Simulation summary

wurtzite AlSb by vdW-DF-C09 => lowest zone-center optical phonon frequency (negative if imaginary) 50.66 cm^-1
MgGeN2 [R3m] by GGA-PBE => lowest zone-center optical phonon frequency (negative if imaginary) 154.4 cm^-1
InScN2 [R3m] by LDA => lowest zone-center optical phonon frequency (negative if imaginary) 107.0 cm^-1
CsAgO [I4/mmm], relaxed from I4/m by GGA-PBEsol => lowest zone-center optical phonon frequency (negative if imaginary) 34.25 cm^-1, average ε∞ 4.014, mean long-wavelength refractive index 2.003
SnZr2GeO8 [Pmm2] by SevenNet-0 (machine-learned potential) => lowest zone-center optical phonon frequency (negative if imaginary) -156.8 cm^-1
SnWS2Se2 [P3m1] by r2SCAN+rVV10 => lowest zone-center optical phonon frequency (negative if imaginary) 24.10 cm^-1
hcp Au [P6_3/mmc], (11-20) plane strained biaxially by +1.6% by PET-OMat-S (machine-learned potential) => lowest zone-center optical phonon frequency (negative if imaginary) 24.63 cm^-1
Al2PAs [Pmn21] by LDA => lowest zone-center optical phonon frequency (negative if imaginary) 87.78 cm^-1
In2GaAlSb4 [P3m1], +2.4% (0001) biaxial strain, out-of-plane dimension fixed by PET-MAD-S 1.6 (machine-learned potential) => lowest zone-center optical phonon frequency (negative if imaginary) 31.70 cm^-1
Ga2SeS [P-3m1] by PBE+D3(BJ) => lowest zone-center optical phonon frequency (negative if imaginary) 23.65 cm^-1
Zn6SeSTe4 [P3] by Stillinger-Weber (force field) => lowest zone-center optical phonon frequency (negative if imaginary) 72.79 cm^-1
α-quartz GeO2 [P3221] by GGA-PBE => lowest zone-center optical phonon frequency (negative if imaginary) 111.5 cm^-1, average ε∞ 3.125, mean long-wavelength refractive index 1.768, birefringence (ne − no) 0.031; vs observed: refractive index 1.708 (crystalline, 4-coordinated Ge, at 589 nm, mean over crystal directions if anisotropic), size of the birefringence 0.04 (hexagonal); GeO2 (P42/mnm): electronic permittivity 4.4 (along c)